Computed values

Formula, Space group, Case, expt., Functional, Remark, Result
cubic Li16EuAl12, #217, -, -, PBE+U, -, "theoretical gap between filled and empty bands at the mesh's k-points, which can be wider than the band gap (0 if under 0.1 eV) 0.00 eV"
tetragonal CaCo2Ge2, #139, same cell size and shape as CaPd2Ge2, -, DFT (PBEsol), -, density of states within about 0.2 eV of the Fermi level 0.667 states/eV per atom; spin polarisation near the Fermi level 7.76 %; largest spin moment on one atom 0.536 μB; Drude plasma energy (mean over directions) 3.965 eV; Drude plasma energy (in the basal plane) 4.048 eV; Drude plasma energy (along c) 3.792 eV
tetragonal LuTaO4, #119, -, -, MACE-MPA-0 (machine-learned potential), without LO-TO splitting, highest zone-center phonon 670 cm-1
orthorhombic Fe2CoPt, #65, -, -, DFT (PBE), -, formation energy -0.07 eV/atom
trigonal InVC2, #156, -1% [0001] uniaxial strain, -, PET-MAD-S 1.6 (machine-learned potential), -, volume 13.7 Å³/atom
tetragonal TiNi4As2, #136, -1.5% [110] uniaxial strain, -, DFT (PBEsol), -, mean transverse strain 0.492 %
β-ZrSi, -, "biaxial ε_∥ = -2.25%, (010) plane", -, MACE-MPA-0 (machine-learned potential), -, "energy relative to the unstrained cell 23.29 meV/atom; mean in-plane stress, positive in tension -10.01 GPa"
orthorhombic MgScLuGe2, #65, -, -, r2SCAN meta-GGA, -, density of states within about 0.2 eV of the Fermi level 0.252 states/eV per atom
rhombohedral KVTe2, #160, -, -, vdW-DF2, -, density of states within about 0.2 eV of the Fermi level 0.945 states/eV per atom; mean Fermi velocity 1.231 10⁵ m/s; spin polarisation near the Fermi level 96.31 %; largest spin moment on one atom 2.345 μB
tetragonal Cd2SeTe, #115, "(001) biaxial strain, ε_∥ = +3%, ε_⊥ = 0", -, DFT (PBEsol), -, mean distance to the nearest neighbour 2.751 Å; shortest distance from Cd to its first shell of neighbours 2.721 Å; longest distance from Cd to its first shell of neighbours 2.841 Å
hexagonal WReS4, #187, at 1 GPa, -, rSCAN, -, magnetic moment 0.14 μB/atom
Ti2RhGa, Pmmm, -, -, DFT (PBEsol), -, lattice constant a 2.893 Å; lattice constant b 3.723 Å; lattice constant c 5.462 Å; density 7.574 g/cm³; mean distance to the nearest neighbour 2.704 Å
Zn6SeS2Te3, P31m, -1.6% biaxial strain in the (0001) plane, -, Stillinger-Weber (force field), without LO-TO splitting, highest zone-center phonon 423 cm-1
tetragonal Ba2TiPbO6, #123, at 2.5 GPa, -, DFT (PBE), -, change in volume -1.913 %
Hg2SbCl, R3m, -, -, MACE-MPA-0 (machine-learned potential), without LO-TO splitting, highest zone-center phonon 155 cm-1
β-SiC, -, -, "shear modulus 192 GPa (zinc blende (3C, beta), quoted earlier experiment), Young's modulus 480 GPa (β (3C), single crystal, whiskers, along whisker axis), C11 390 GPa (cubic), C12 142 GPa (cubic), C44 256 GPa (β, single crystal, 298 K)", DFT-LDA, -, shear modulus (Hill average) 200.6 GPa; Young's modulus (Hill average) 465.7 GPa; elastic constant C11 411.0 GPa; elastic constant C12 137.6 GPa; elastic constant C44 259.5 GPa